DFT results

Cd1 Pb1 S3 Sn1 in P3m1, trigonal, (11-20) slab, 6.0 Å thin film; PET-OMat-S (machine-learned potential); surface energy per unit area 0.33 J/m²
Ga2 Pd3 Sn1 Sr3 in Amm2, orthorhombic; PBEsol; mean atomic volume 22.2 Å3/atom
Mg4 O12 Ti3 Zr1 in P-1, triclinic; MACE-MPA-0 (machine-learned potential); formation energy from the elements -3.04 eV atom⁻¹
Sb8Te3 in R-3m, Nb substituting for Sb (site 2 of 4), 12.5% Nb; r2SCAN+D3(BJ); mean density of states in a window of roughly ±0.4 eV centred on E_F 0.485 states/eV per atom
Cu4 Y1 in I4/mmm, tetragonal, (001) slab, 6.7 Å thin film; PBEsol; theoretical electronic band gap 0.00 eV
Sc3AuIn2 in P4/mmm, Zn substituting for In, 1 in 8; r2SCAN; mean density of states in a window of roughly ±0.4 eV centred on E_F 0.745 states/eV per atom
Ga1 Ti1 in P-1, triclinic, neutral Ga self-interstitial, 32 atoms/cell; r2SCAN; mean density of states in a window of roughly ±0.4 eV centred on E_F 0.665 states/eV per atom
Ag4 Mg2 Sr1, film with its surfaces parallel to the (100) planes, roughly 11 angstroms thick, using the ordered phase's crystallographic axes, outermost silver atoms replaced by zinc; HSE06; work function Φ 3.91 eV
CoNi4Cu5 in C2/m, (100) surface, 6.2 Å film; r2SCAN; mean density of states in a window of roughly ±0.2 eV centred on E_F 0.744 states/eV per atom; spin polarization near E_F -61.00 %; largest on-site spin moment 2.094 Bohr magnetons
Br1 F6 Hg1 P1 in P1, triclinic, 2D sheet, 2-layer-thick film; HSE06+D3 (remark: doubtful); electron affinity 9.99 eV
Pd4 Te1 in P-421c, tetragonal, (001) slab, 8.6 Å thin film; vdW-DF2; work function Φ 5.11 eV
hexagonal YH3O3, (0001) slab, 5.2 Å thin film; vdW-DF3-opt1; theoretical electronic band gap 3.76 eV
Ge2 Ni1 Ti1 in P4/nmm, tetragonal; PBEsol; mean density of states in a window of roughly ±0.2 eV centred on E_F 0.753 states/eV per atom
In1 K2 O4 Tl1 in P2/m, monoclinic; HSE06; theoretical maximum bandgap in the neighbourhood of the Fermi energy 2.584 eV; theoretical highest occupied to lowest unoccupied eigenvalue gap 2.584 eV
Ge1 I1 O6 Rb1 in P312, trigonal, (11-20) slab, 10.1 Å thin film; HSE06; mean distance to the closest neighbouring atom 1.929 Å; vertical distance between the film's topmost and bottommost nuclei 10.18 Å; smallest interatomic separation 1.651 Å
SrY2O4 in Cmcm; r2SCAN+D3(BJ); formation energy from the elements -3.66 eV atom⁻¹
As1 Ga3 N1 P1 in Imm2, orthorhombic, (010) slab, 7.4 Å thin film; MS2 (remark: doubtful: it includes the strain energy of another functional's geometry); surface energy per unit area 0.69 J/m²
TaW2Mo2 in R-3m, V substituting for W, 1 in 14; r2SCAN; substitutional energy -0.19 eV
Ge5 Te1 Y8 in I-4, tetragonal, substitutional Si on the Ge site (site 1 of 2), substituted fraction x = 1/10; HSE06; mean density of states in a window of roughly ±0.4 eV centred on E_F 0.615 states/eV per atom
LaPdIn4 in Cmcm, (110) surface, 4.4 Å film; r2SCAN; surface energy per unit area 0.89 J/m²
Bi2 P1 Sn4 in R-3m, rhombohedral; vdW-DF-cx (remark: without LO-TO splitting); highest Γ-point phonon frequency 182 cm^-1
Ba1 Pt1 Si3 in I4mm, tetragonal; HSE06; mean density of states in a window of roughly ±0.4 eV centred on E_F 0.282 states/eV per atom
Hf2 Zn3 in Cmcm, orthorhombic, (001) slab, 4.2 Å thin film; LDA; work function Φ 4.24 eV
Fe4 Sc1 Ta1 in F-43m, cubic; HSE06; mean density of states in a window of roughly ±0.4 eV centred on E_F 0.313 states/eV per atom; spin polarization near E_F 52.41 %; largest on-site spin moment 2.920 Bohr magnetons; vs experiment: Fe4 Sc1 Ta1 (alloy, P63/mmc): ordered moment = 0.32 μB (for Fe, 1.5 K, neutron powder diffraction)
Ga1 Hf3 N2 in P63/mmc, hexagonal; HSE06; formation energy from the elements -1.36 eV atom⁻¹
Sc3Ag3Te2Se4 in C2/m; r2SCAN; ρ 6.083 g cm⁻³; mean distance to the closest neighbouring atom 2.754 Å; a-axis length 6.930 Å; b-axis lattice constant 12.01 Å; cell parameter along the c axis 6.755 Å; conventional unit cell angle β 90.15 degrees
Zn3Mo2O9 in P21/m; HISS; theoretical maximum bandgap in the neighbourhood of the Fermi energy 5.122 eV; theoretical highest occupied to lowest unoccupied eigenvalue gap 5.122 eV
Al1 As2 In2 P1 in P3m1, trigonal, neutral antisite In on the As sublattice (site 2 of 4), 48 atoms/cell; AM05; largest on-site spin moment 0.012 Bohr magnetons
Cd1 Cs4 H2 Sb2 Zn1 in Pm, monoclinic; LDA; mean atomic volume 33.7 Å3/atom
Al1 Cu1 La2 Pd5 in Cm, monoclinic; PBEsol (remark: doubtful: the cell and its end members may not have kept one structure); mixing enthalpy with respect to P-3m1 La2Pd6Al and P-3m1 La2Cu6Al 2.688 meV atom⁻¹
Ca1 La4 Te5 in I4/m, tetragonal; r2SCAN; mean density of states in a window of roughly ±0.4 eV centred on E_F 0.597 states/eV per atom
ScBi2Se3SCl in Cm; PBEsol; S–neighbour distance averaged over the 3 closest atoms 2.631 Å; Se–neighbour distance averaged over the 3 closest atoms 2.745 Å